First-principles data

HSE06 hybrid DFT predicts that MnP-type PdGe in Pnma has a ΔE_f of -0.54 eV per atom.

Experimentally, Sc5Pb3 (P63/mcm) has a = 8.467, c = 6.158 Å (diffraction). HSE06 hybrid DFT gives hexagonal Sc5Pb3 in P6_3/mcm, hexagonal a lattice constant a of 8.495 Å and a c of 6.182 Å.

In experiments on FeOCl (Pmmn), the bulk modulus is 45 GPa (FeOCl type, 6 K, XRD equation of state). vdW-DF-cx, Reuss's bound, as under hydrostatic pressure predicts that orthorhombic FeOCl in Pmmn, orthorhombic has an incompressibility of 18 GPa.

DFT (PBEsol) gives ErFeO3 in Pnma a low-frequency dielectric constant of 57.3.

When FeAl (Pm-3m) is measured, the ordered moment is 0 μB (for Fe). rev-vdW-DF2 gives CsCl-type FeAl a m_spin(Fe) of 0.70 μ_B.

Experiment gives BaCrO4 (Pnma) a band gap of 2.63 eV (powder, UV-visible diffuse reflectance). r2SCAN0 predicts that BaCrO4 in Pnma has a theoretical minimum direct band gap of 5.64 eV.

When Dy (P63/mmc) is measured, a = 3.584, c = 5.668 Å (49 K, diffraction). r2SCAN meta-GGA predicts that hcp Dy has a lattice constant a of 3.604 Å and a c of 5.759 Å.

r2SCANh gives monoclinic Pb3Bi(PO4)3 in Cc, monoclinic a ΔE_f of -2.08 eV per atom.

r2SCAN meta-GGA gives kyawthuite (BiSbO4) in C2/c, monoclinic (remark: the highest of several in any direction) an ω_LO(Γ) of 777 cm⁻¹.

As measured, TiN (Fm-3m) has a cohesive energy of 6.7 eV per atom (rock-salt). r2SCAN+rVV10 gives osbornite (TiN) a cohesion energy of 6.88 eV per atom.

B3LYP predicts that tetragonal Pb2MnO4 in P-42_1c, tetragonal (on the r2SCAN+U structure) has a theoretical band gap of 2.98 eV.

When MgCO3 (R-3c) is measured, the formation enthalpy is -266 kcal/mol, or -2.31 eV/atom (298 K). r2SCAN+rVV10 predicts that calcite-type MgCO3 has a ΔE_f of -2.26 eV per atom.

Experiment gives V5Si3 (I4/mcm) a = 9.41, c = 4.747 Å (W5Si3 type). DFT (PBEsol) predicts that tetragonal V5Si3 in I4/mcm, tetragonal has a lattice constant a of 9.312 Å and a c of 4.679 Å.

In experiments on CaTaO2N (perovskite, Pnma), the optical gap is 2.4 eV (powder, from absorption onset wavelength, diffuse reflectance). HSE06 hybrid DFT predicts that orthorhombic CaTaO2N in Pmc2_1, orthorhombic has a theoretical minimum direct band gap of 2.82 eV.

Experiment gives TlTaS3 (Pnma) a volume of 22.97 Å³/atom (diffraction). rev-vdW-DF2 gives orthorhombic TlTaS3 in Pnma, orthorhombic an atomic volume of 23.1 Å3/atom.

Measurements on Fe3Al (Fm-3m) find a = 5.78 Å (DO3, given for 25-35 at.% Al). OFR2 gives Fe3Al in Fm-3m a lattice constant a of 5.687 Å.

In the lab, CuGaTe2 (I-42d) shows a band gap of 1.23 eV (chalcopyrite). B3LYP gives chalcopyrite CuGaTe2 a theoretical band gap of 1.25 eV.

PBE+D3 predicts that wurtzite-derived BeSiN2 has an incompressibility of 231 GPa.

As measured, Tl2Hg3Te4 (C2/c) has an optical gap of 0.9 eV (at an unstated temperature). HSE06 with spin-orbit coupling predicts that Tl2Hg3Te4 in C2/c (on the r2SCAN+rVV10 structure) has a theoretical minimum direct band gap of 1.12 eV.

optB88-vdW gives AuBe5-type ZrNi5 a m_spin(Zr) of 0.00 μ_B and a m_spin(Ni) of 0.00 μ_B.

Measurements on DyFeO3 (Pnma) find a size of the birefringence of 0.034 (orthorhombic perovskite, at 633 nm). HSE06+D3 predicts that orthorhombic DyFeO3 (remark: of the electrons alone, at long wavelengths) has a refractive index of 2.23 and a Δn of 0.0506.

Measurements on Y2SiO5 (C2/c) find an optical gap of 6.69 eV (8 K). revPBE+D3 gives X2-Y2SiO5 in C2/c a theoretical minimum direct band gap of 5.15 eV.

In experiments on KCl (Fm-3m), the zone-centre TO phonon is 146 cm⁻¹. vdW-DF3-opt2 predicts that rock-salt KCl has a TO(Γ) frequency of 152 cm⁻¹.

Measurements on Tl4CdI6 (P4/mnc) find a volume of 37.19 Å³/atom (293 K, diffraction). optB88-vdW gives tetragonal Tl4CdI6 in P4/mnc, tetragonal an atomic volume of 37.8 Å3/atom.